| Formula | Symmetry | Functional | V/N [Å³ per atom] | experimental value |
|---|---|---|---|---|
| monoclinic Pd2Cu2Sn | C2/m | MACE-MPA-0 (machine-learned potential) | 15.2 | - |
| Ba3Mg2 | P4/mmm | PBEsol | 43.3 | - |
| monoclinic CdSr2Ca2O5 | Cm | PBEsol | 14.8 | - |
| hexagonal NaO | P-6m2 | r2SCAN50 | 12.1 | NaO (P-62m): volume = 12.48 Å³/atom (diffraction) |
| hexagonal Ta3AsP2 | P-6m2 | PBEsol | 16.0 | - |
| orthorhombic CaNiSnGe2 | Fmm2 | PBEsol | 19.7 | - |
| Ti6CuSe2 | P-62m | HSE06 | 15.6 | - |
| triclinic Zn2Sn2BiAsSb2 | P1 | AM05 | 31.2 | - |